First-principles data

* HgCsBrI2 (P21/m), (010) face, t_film = 6.7 Å: HSE06 calculated minimum direct band gap 3.888 eV
* PbFCl-type BaFI, (100) face, t_film = 6.9 Å: HSE06@PBE calculated minimum direct band gap 4.079 eV
* K-Li-Ac-Bi compound KLi2AcBi2 (P-3m1), (11-20) face, t_film = 7.3 Å: HSEsol calculated minimum direct band gap 0.978 eV
* AgOF, (010) film, with a thickness of about 10 Å, orientation given in the ordered crystal's own axes: HSE06 (remark: doubtful: the cell's symmetry or starting geometry may have kept it from a lower structure) calculated minimum direct band gap 0.748 eV
* YAlN2 (yttrium aluminum nitride) (Pna21): PBEsol calculated minimum direct band gap 2.436 eV
* SbS2 (C2/m): HLE16 calculated minimum direct band gap 2.124 eV
* Ga3Al2As5 (gallium aluminum arsenide) (I-4m2): HSE03 calculated minimum direct band gap 1.670 eV; vs expt.: Al0.40Ga0.60As (alloy, F-43m): band gap 1.92 eV (film, 296 K, band-edge photoluminescence peak energy, composition by AES)
* Ga5N2P3 (Imm2), (100) surface, 7.1 Å film: HSE06 calculated minimum direct band gap 2.404 eV
* CdAlAsSe (R3m), (11-20) surface, 8.2 Å film: TASK calculated minimum direct band gap 2.888 eV
* PtSnMoS6 (P312), sheet, 3 layers: LDA (VWN) calculated minimum direct band gap 0.268 eV
* CsInBiH (cesium indium bismuth hydride) (P3m1), (11-20) face, t_film = 4.8 Å: MVS calculated minimum direct band gap 1.773 eV
* Ga3B2P3Sb2 (R3m), (11-20) surface, 7.5 Å film: LDA calculated minimum direct band gap 0.911 eV
* Na6AsBi (P-6m2): HSE06 calculated minimum direct band gap 0.269 eV
* CdI2-type calcium iodide, sheet, 4-layer: HSE12 calculated minimum direct band gap 5.648 eV
* AgBSe2 (I-42d), (110) face, t_film = 8.0 Å: HSE06 calculated minimum direct band gap 2.626 eV
* NaKGe2As2 (P3m1), (11-20) face, t_film = 3.8 Å: HSE03 calculated minimum direct band gap 1.392 eV
* TlGaO2 (thallium gallium oxide) (Ima2): LDA calculated minimum direct band gap 2.448 eV
* Zn2In2S5 (R3m): r²SCAN+SOC calculated minimum direct band gap 0.376 eV; vs expt.: band gap 2.5 eV (IIIa, 300 K, direct, E perpendicular to c, reflection)
* Ta2S3 (tantalum sulfide) (P21/m), (110) face, t_film = 8.6 Å: HSE06 calculated minimum direct band gap 0.622 eV
* Ga4SiO8 (C2/m), (001) surface, 22.6 Å film: r²SCAN+D3(BJ) calculated minimum direct band gap 1.849 eV
* cadmium telluride (CdTe) (Pnma), (001) face, t_film = 15.3 Å: HSE06 calculated minimum direct band gap 1.911 eV; vs expt.: bulk CdTe (F-43m): band gap 1.44 eV
* yttrium fluoroselenide (YSeF) (P63/mmc), (10-10) face, t_film = 10.5 Å: vdW-DF-cx calculated minimum direct band gap 2.034 eV
* LiCNS (Pnma), (010) face, t_film = 3.6 Å: HSE06 calculated minimum direct band gap 5.801 eV
* Ba3MgGe2 (barium magnesium germanide) (Ibam): HSE06 calculated minimum direct band gap 0.476 eV
* Ga2In2Se3Te (Pm): HSE06+D3 calculated minimum direct band gap 1.136 eV
* TiSnPtS6 (titanium tin platinum sulfide) (R3), sheet, 2-layer: HSEsol (remark: doubtful: the cells may differ in a second way, such as a distortion that only some of them made, so their differences needn't come from the stated change) calculated minimum direct band gap 1.913 eV
* Pb6S5Te (P2/m): r2SCAN calculated minimum direct band gap 0.555 eV
* Tl2Cu2HfS4 (thallium copper hafnium sulfide) (C2/m): HSE06 calculated minimum direct band gap 1.259 eV
* CaBi2O4 (calcium bismuth oxide) (R-3m), sheet, 1 monolayer: sX-LDA calculated minimum direct band gap 3.979 eV
* TaMoReSe6 (tantalum molybdenum rhenium selenide) (Cm), sheet, 1 monolayer: HSE06+D3 calculated minimum direct band gap 1.554 eV
* AcCN2F (P21/m), (010) face, t_film = 8.2 Å: r2SCAN calculated minimum direct band gap 4.197 eV
* germanium ditelluride (GeTe2) (I-42d), (110) face, t_film = 20.5 Å: HSE06 calculated minimum direct band gap 0.579 eV